Calculated properties

Calculations on a neutral Si vacancy defect (site 2 of 5) in Ge5Si7 in P2 (germanium-rich, 48 atoms/cell) with r2SCAN meta-GGA yield a defect formation energy of 3.51 eV.
With DFT (PBEsol), we obtain for neutral interstitial Ti in Ti2S3 (titanium(III) sulfide) in P-31c (titanium-rich, 40 atoms/cell) a defect formation energy of -1.67 eV.
With DFT (PBEsol), we obtain for a Hg substitutional on Zn (site 1 of 3) in Zn4Ag3PdSr2 in P-4m2 (25% Hg-doped) an average DOS within approximately ±0.4 eV of the Fermi level of 0.464 states/eV per atom.
With HSE12s, we obtain for the (100) surface plane of CrLiKO4 in I-4 (8.3 Å thick film) an electron affinity χ of 3.53 eV.
Calculations on S substituting for O in Ba3SnO in Imma (1 in 6) with DFT (PBEsol) yield a calculated highest occupied to lowest unoccupied eigenvalue gap of 0.000 eV.
Calculations on Zn2MgSrSi2 in C2/m with DFT (PBEsol) yield an average DOS within approximately ±0.4 eV of the Fermi level of 0.217 states/eV per atom.
With r2SCAN+rVV10, we obtain for Co5Fe4 in I4/mmm a formation energy per atom of -0.16 eV per atom.
With DFT (PBEsol), we obtain for a Ti substitutional on Ca in Cu4MgCa2Si3 in C222 (1-in-6 replacement) a substitution energy E_sub of 0.98 eV.
With r2SCAN meta-GGA, we obtain for the (110) surface plane of ZnRh2Ge in Fm-3m (4.2 Å thick film) an average nearest-neighbor distance ⟨dNN⟩ of 2.543 Å, a film thickness t from the outermost nuclear positions of 2.505 Å and a separation of the closest pair of atoms of 2.514 Å.
Calculations on a Li substitutional on Cu in chalcopyrite copper aluminum disulfide in I-42d (1-in-10 replacement) with BEEF-vdW (remark: doubtful: it includes the strain energy of another functional's geometry) yield a substitution energy E_sub of -2.00 eV.
Calculations on neutral interstitial C in Nb3Ti2CN4 in P-6m2 (40-atom cell, chemical potentials of the pure elements) with r2SCAN meta-GGA yield a defect formation energy of -0.61 eV.
With r2SCAN meta-GGA, we obtain for CoSc2P in Amm2 an average DOS within approximately ±0.4 eV of the Fermi level of 0.648 states/eV per atom, an isotropic shear modulus μ (Hill approximation) of 63.81 GPa, a Young's modulus (Voigt–Reuss–Hill average) of 161.8 GPa, a Poisson's ratio νH in the Hill approximation of 0.268, a longitudinal wave velocity of the polycrystalline aggregate of 6.653 km s⁻¹ and a S-wave velocity of the polycrystalline material of 3.748 km s⁻¹.
With r2SCAN meta-GGA, we obtain for MgV2O6 (magnesium metavanadate) in C2/m an a-axis length of 9.758 Å, a b-axis lattice constant of 3.443 Å and a lattice constant c of 7.018 Å. Experimentally, it has a = 9.296, b = 3.5, c = 6.741 Å (monoclinic brannerite-type, powder XRD, on the paper's own axes).
Calculations on a neutral N vacancy defect (site 1 of 2) in Ti4N3 in I4/mmm (titanium-rich, 35 atoms/cell) with DFT (PBEsol) yield a defect formation energy of 0.21 eV.
Calculations on a slab cut parallel to the (010) plane of PdNb3 (thickness ≈ 9 Å, indexed as {110} in the underlying cubic cell, V substituted for the outermost Nb) with DFT (PBEsol) yield an average nearest-neighbor distance ⟨dNN⟩ of 2.586 Å, a thickness excluding van der Waals radii of 6.319 Å and a distance from a substituent to the closest unsubstituted atom of the slab of 2.553 Å.
Calculations on a Sb substitutional on Sn in GaSnTlF6 in P3 (1-in-6 replacement) with HSE06 hybrid DFT (remark: doubtful: it includes the strain energy of another functional's geometry) yield a substitution energy E_sub of 3.39 eV.